First-principles data

At the GW (G0W0 from PBE) level, Ge1 O8 Ti3 (space group P2/m, No. 10) shows a calculated band gap of 3.1 eV. According to DFT (r2SCAN), As1 C2 Ga1 Mn4 (space group P-6m2, No. 187) (without spin polarization) has a calculated band gap of 0.0 eV. At the hybrid DFT (HSE06) level, Hg5 Pb1 S4 Se2 (space group P3m1, No. 156) shows a calculated band gap of 0.3 eV. At the hybrid DFT (HSE06) level, C3 Lu1 Ti3 (space group Cc, No. 9) shows a calculated band gap of 0.0 eV. At the DFT-PBEsol level, WRu3FeSi5 (space group P4mm) shows a calculated band gap of 0.0 eV. At the DFT (r2SCAN) level, Cd1 Sb2 Sr2 (space group Cmc21, No. 36) (lattice parameters set to Ba2CdSb2 values) shows a calculated band gap of 0.8 eV. According to DFT-PBEsol, Al2 Mo1 Ti3 (space group Cmmm, No. 65) has a calculated band gap of 0.0 eV. At the mBJ level, Ag2 Al2 S1 Te3 (space group Pc, No. 7) (ordered P1 structure with 42% unlike-atom pairs) shows a calculated band gap of 1.8 eV. At the DFT (r2SCAN) level, B19 MoRh (uniaxial [100] strain of +2.4%, laterally clamped) shows a calculated band gap of 0.0 eV. Experimentally, unstrained MoRh (phase not stated) has a band gap of 0 eV (a metal, no gap). According to DFT-PBEsol, Hf1 Rh3 Zr2 (space group Immm, No. 71) (-0.5% isotropic strain within the (001) plane) has a calculated band gap of 0.0 eV. At the DFT (r2SCAN) level, Cu2 Hf1 Sc1 Si2 (space group P21/m, No. 11) shows a calculated band gap of 0.0 eV. According to PBEsol+DMFT, Mn1 Te4 Ti1 (space group P-3m1, No. 164) (+3% isotropic strain within the (0001) plane) has a calculated band gap of 0.0 eV. At the DD-r2SCANH level, CS2 (carbon disulphide) (space group R-3m, No. 166) shows a calculated band gap of 5.7 eV. According to MS-PBEl, Sb3 Sn1 (space group R-3m, No. 166) has a calculated band gap of 0.0 eV. At the rev-vdW-DF2 level, C32H30O8S2 (space group P-1, No. 2) (at p = 0.5 GPa) shows a calculated band gap of 0.7 eV. At the DFT (r2SCAN) level, a two-dimensional (2D) nanosheet of Ga2 In1 Se2 Te1 shows a calculated band gap of 1.6 eV. According to PBEsol+DMFT, C1 Mg1 Ti3 (space group Pm-3m, No. 221) (lattice parameters set to MgZr3C values) has a calculated band gap of 0.0 eV. At the DFT (r2SCAN) level, Ag1 As1 Li2 S3 Se1 (space group Cm, No. 8) (-2.4% isotropic strain within the (100) plane) shows a calculated band gap of 1.5 eV. At the HISS level, CH6BF4N3 (space group R3m, No. 160) (at p = 2 GPa) shows a calculated band gap of 8.2 eV. In the lab, CH6BF4N3 (R3m) at ambient pressure shows an optical gap of 6.42 eV (UV transmission cut-off edge). According to rev-vdW-DF2, PbSrAsBr (space group R3m) has a calculated band gap of 1.2 eV. At the DD-r2SCANH level, Rb2NaCoH6 (space group P-3m1) (+2.4% shear strain between [0001] and [1-100]) shows a calculated band gap of 6.1 eV. According to MS1, Al6 Pt5 (space group Immm, No. 71) has a calculated band gap of 0.0 eV. According to HSE06+D3, Hf3 Pt1 Se8 (space group P1, No. 1) (-3% biaxial (001) strain at constant perpendicular cell length) has a calculated band gap of 0.8 eV. According to MVS, Be1 Cd1 Pb2 S4 (space group P3m1, No. 156) has a calculated band gap of 0.9 eV.